DFT (PBEsol) gives ordered Cd0.75Hg0.25S0.25Te0.75 (Pm, no. 6) a shortest S–X distance (X in the first shell) of 2.520 Å and a largest S–ligand distance in the first coordination shell of 2.644 Å. GLLB-SC predicts that ZrSiC2 (P6_3mc, no. 186) has a calculated Eg^dir of 1.595 eV. LAK gives VWO5 (Amm2, no. 38) a density of electronic states g(E) within roughly 0.2 eV on either side of the Fermi level of 0.177 states/eV per atom, a DOS spin polarization near EF of 83.96 % and a maximum site-projected spin moment of 0.946 Bohr magnetons. In experiments on SnS (Fm-3m), the volume is 24.39 Å³/atom (diffraction). r2SCAN meta-GGA predicts that NaCl-type SnS has a volume of 24.5 Å³/atom. MACE-MPA-0 (machine-learned potential) gives Sr2TiMnO6 (Fm-3m) (-2.4% biaxial strain in the (001) plane) a volume of 11.6 Å³/atom. optB88-vdW predicts that ordered AlAs0.5Sb0.5 (R3m, no. 160) (remark: without LO-TO splitting) has a highest optical phonon frequency at Γ of 346 cm-1. DFT (PBEsol) predicts that BaSr2Ti3O9 (P-3m1) has a B0 of 184 GPa. rev-vdW-DF2 predicts that CdAl2SnO6 (P-3m1, no. 164) has an enthalpy of formation of -2.20 eV per atom.